Formula, Space group, Case, experiment, Theory, Remark, Result
K2NaIrH6, Fm-3m, biaxially strained by +0.8% in the (110) plane, -, r2SCAN, without LO-TO splitting, highest phonon wavenumber at q = 0 (without LO–TO splitting) 2030 cm⁻¹
HfGa2Al, I4/mmm, lattice parameters set to TaGa2Al values, -, r2SCAN, -, "near-Fermi-level density of states (DOS, window half-width ≈ 0.2 eV) 0.253 states/eV per atom; average band velocity magnitude at EF 7.772 10⁵ m/s; unscreened plasma energy averaged over polarisation directions 5.399 eV; ωp (basal plane) 5.464 eV; Drude ħω_p (c-axis component) 5.268 eV; orientation-averaged ρλ product 14.69 10⁻¹⁶ Ω m²"
HCdOF, Pnma, -, -, HSE06, -, calculated lowest direct band-gap energy E_dir 3.735 eV
InAlS3, Cmc21, -, -, rVV10, -, Hill shear modulus 16.55 GPa; Young's modulus (Voigt–Reuss–Hill average) 43.57 GPa; polycrystalline Poisson's ratio ν (Hill average) 0.317
HfPdZn2, F-43m, -, -, RPA@r2SCAN, -, E_f -0.4 eV/atom
HgInPTe, R3m, biaxially strained by +1.5% in the (10-10) plane, -, SCAN+rVV10, -, "near-Fermi-level density of states (DOS, window half-width ≈ 0.2 eV) 0.036 states/eV per atom"
Ge4S2SeTe, Cm, at 1 GPa, -, r2SCAN, -, atomic volume 23 Å³ per atom
YBr2Cl, P1, -, -, HLE17, doubtful, me* 3.31 m0
ordered Mo0.75W0.25O3, P1, "(001) biaxial strain, ε∥ = +3%, ε⊥ = 0", -, PET-OMAD-S (machine-learned potential), -, elastic strain energy 6.657 meV atom⁻¹; average in-plane stress (tensile positive) 2.718 GPa
r-boron nitride, -, -, "optical gap = 5.95 eV (3-layer polytype, 8 K, micro-photoluminescence)", LDA, -, calculated bandgap energy 4.0 eV
Ta4Ge3Sn, Pm, -, -, HSE06, -, calculated bandgap energy 0.0 eV
Cd3Mg2S4Te, R3m, -, -, PBEsol, -, lowest optical-branch frequency at the BZ center (negative for an imaginary mode) 26.83 cm⁻¹; average κL at 300 K 5.936 W/m·K; lattice thermal conductivity perpendicular to the c axis at 300 K 7.334 W/m·K; average lattice thermal conductivity of the isotopically pure crystal at 300 K 6.112 W/m·K